First-principles data

LAK run on OsO3 (osmium trioxide) [Pm-3m] finished: atomic volume = 13 Å3/atom
EAM (force field) run on FeCo9 [P-6m2], at 4.5 GPa finished: atomic volume = 11 Å3/atom
MEAM (force field) run on Al [Fm-3m], at 9 GPa finished: atomic volume = 15 Å3/atom; vs measured: Al (Fm-3m) at ambient pressure: volume 16.60 Å³/atom (diffraction)
r2SCAN+rVV10 run on Ga2SeS [P-6m2], at p = 2 GPa finished: atomic volume = 22 Å3/atom
DFT-LDA run on TaCo6Ge6 [P6/mmm] finished: atomic volume = 12 Å3/atom
PET-MAD-S 1.6+D3(BJ) (machine-learned potential) run on Ga5P2As3 [Cm], +4.5% [100] uniaxial strain finished: atomic volume = 22 Å3/atom
rVV10 run on YPbSbI2 [P-6m2] finished: atomic volume = 51 Å3/atom
PW91 run on W (tungsten) [Im-3m] finished: atomic volume = 16 Å3/atom; vs measured: volume 15.85 Å³/atom (diffraction)